Q: What does PET-OMat-S (machine-learned potential) give for rhombohedral AuCu3O2 (space group R-3m, rhombohedral) (remark: doubtful: it relaxed to a cell whose proportions differ from the given one's by over 8%)?
A: The average volume per atom is 14.3 Å³ per atom.

Q: What does PBE give for tetragonal NbPO5 (space group P4/nmm, tetragonal)?
A: The average volume per atom is 12.6 Å³ per atom.
In the lab, NbPO5 (P4/n) shows a volume of 11.97 Å³/atom (diffraction).

Q: What does SevenNet-0 (machine-learned potential) give for Mg2CdZn3O6 (space group P31m)?
A: The average volume per atom is 13.0 Å³ per atom.

Q: What does PBE give for Sc4AlInN6 (space group Cmmm)?
A: The average volume per atom is 11.3 Å³ per atom.

Q: What does PBEsol give for orthorhombic PdAuSn8 (space group C222, orthorhombic)?
A: The average volume per atom is 24.2 Å³ per atom.

Q: What does MACE-MPA-0 (machine-learned potential) give for trigonal PdInSn (space group P3m1, trigonal)?
A: The average volume per atom is 22.3 Å³ per atom.

Task: estimate the PBEsol result for orthorhombic Cs2Pb2ICl3Br2 (space group Fmmm, orthorhombic).
Answer: average volume per atom 39.2 Å³ per atom

Task: estimate the PW91 result for Cr3Si-type Nb3Sb.
Answer: average volume per atom 18.5 Å³ per atom
In the lab, it shows a volume of 18.19 Å³/atom (diffraction).

Task: estimate the MACE-MPA-0 (machine-learned potential) result for orthorhombic TiIrO4 (space group Cmmm, orthorhombic).
Answer: average volume per atom 11.1 Å³ per atom

Q: What does PBE+D3(BJ) give for tetragonal CaBiS2F (space group P4/nmm, tetragonal)?
A: The average volume per atom is 21.2 Å³ per atom.

Q: What does SevenNet-0 (machine-learned potential) give for orthorhombic Ba2SnTiO6 (space group Amm2, orthorhombic)?
A: The average volume per atom is 14.2 Å³ per atom.

Task: estimate the PBEsol result for In2GaAs3 (space group Imm2).
Answer: average volume per atom 26.3 Å³ per atom

Task: estimate the PBE result for orthorhombic LaTiSi2 (space group Pmn21, orthorhombic).
Answer: average volume per atom 20.0 Å³ per atom

Task: estimate the MACE-MPA-0+D3(BJ) (machine-learned potential) result for cubic Ag2O.
Answer: average volume per atom 18.1 Å³ per atom
When it is measured, the volume is 17.50 Å³/atom (diffraction).

Task: estimate the PET-OMat-S (machine-learned potential) result for PtNiGe (space group Pmmn).
Answer: average volume per atom 14.2 Å³ per atom

Q: What does r2SCAN give for InSb?
A: The average volume per atom is 35.3 Å³ per atom.
In experiments on it, the volume is 33.98 Å³/atom (diffraction).

Task: estimate the PBEsol result for Cs2CdPbBr6 (space group P4/mmm).
Answer: average volume per atom 36.6 Å³ per atom

Q: What does revPBE give for defect chalcopyrite CdIn2Se4?
A: The average volume per atom is 31.8 Å³ per atom.

Q: What does PBEsol give for Nb2CN (space group P-6m2)?
A: The average volume per atom is 11.0 Å³ per atom.

Task: estimate the PET-OMat-S (machine-learned potential) result for hexagonal Sr3CrN3 (space group P63/m, hexagonal).
Answer: average volume per atom 20.3 Å³ per atom

Q: What does PBE give for monoclinic Sn3Si5 (space group Pm, monoclinic)?
A: The average volume per atom is 25.7 Å³ per atom.

Q: What does PBE+D3(BJ) give for rhombohedral BiSbSe2Te (space group R3m, rhombohedral)?
A: The average volume per atom is 28.9 Å³ per atom.

Q: What does MACE-MPA-0 (machine-learned potential) give for monoclinic Co3PdGe4 (space group C2/m, monoclinic)?
A: The average volume per atom is 13.9 Å³ per atom.

Q: What does SevenNet-0 (machine-learned potential) give for tetragonal LaC2 (space group I4/mmm, tetragonal)?
A: The average volume per atom is 17.1 Å³ per atom.
Measurements on LaC2 (I4/mmm) find a volume of 16.95 Å³/atom (diffraction).